PET-OMAD-S (machine-learned potential) predicts that Mg₂ZnPAs (#156) (remark: without LO-TO splitting) has a highest phonon wavenumber at q = 0 (without LO–TO splitting) of 339 1/cm.
PET-OMAD-S (machine-learned potential) predicts that ordered Hg₀.₅Zn₀.₅Te (#160) (remark: without LO-TO splitting) has a highest phonon wavenumber at q = 0 (without LO–TO splitting) of 174 1/cm.
LDA predicts that ordered W₀.₅Mo₀.₅ (#65) ((010) in-plane biaxial strain of +3%) (remark: without LO-TO splitting) has a highest phonon wavenumber at q = 0 (without LO–TO splitting) of 234 1/cm.
GGA-PBEsol predicts that SrBiSbO₆ (#149) (at a pressure of 5 GPa) (remark: without LO-TO splitting) has a highest phonon wavenumber at q = 0 (without LO–TO splitting) of 653 1/cm.
PET-OMAD-S (machine-learned potential) predicts that CaBSiN (P4/nmm) (remark: without LO-TO splitting) has a highest phonon wavenumber at q = 0 (without LO–TO splitting) of 1199 1/cm.
r²SCAN predicts that ordered Hf₀.₂₅Zr₀.₂₅Ti₀.₅O₂ (#8) (-1% uniaxial deformation along [010]) (remark: without LO-TO splitting) has a highest phonon wavenumber at q = 0 (without LO–TO splitting) of 863 1/cm.
GGA-PBEsol predicts that A-type yttrium(III) oxide (remark: without LO-TO splitting) has a highest phonon wavenumber at q = 0 (without LO–TO splitting) of 504 1/cm. In experiments on Y2O3 (Ia-3), the highest zone-centre phonon is 592 cm⁻¹ (powder, Raman).
GGA-PBEsol predicts that ScAlN2 (R-3m) (+3% uniaxial strain along [11-20]) (remark: without LO-TO splitting) has a highest phonon wavenumber at q = 0 (without LO–TO splitting) of 671 1/cm.
GGA-PBEsol predicts that MgZnNF (P-6m2) (-3% biaxial strain in the (0001) plane, other dimensions held) (remark: without LO-TO splitting) has a highest phonon wavenumber at q = 0 (without LO–TO splitting) of 508 1/cm.
MACE-MPA-0+D3(BJ) (machine-learned potential) gives ScAlO₃ (scandium aluminate) (#12) (remark: without LO-TO splitting) a highest phonon wavenumber at q = 0 (without LO–TO splitting) of 749 1/cm.
PET-OMat-S (machine-learned potential) gives MgY2NiAg (Cmmm) (remark: without LO-TO splitting) a highest phonon wavenumber at q = 0 (without LO–TO splitting) of 207 1/cm.
GGA-PBEsol predicts that wurtzite copper(I) hydride (under biaxial strain of +2% in the (10-10) plane, other dimensions fixed) (remark: without LO-TO splitting) has a highest phonon wavenumber at q = 0 (without LO–TO splitting) of 1137 1/cm.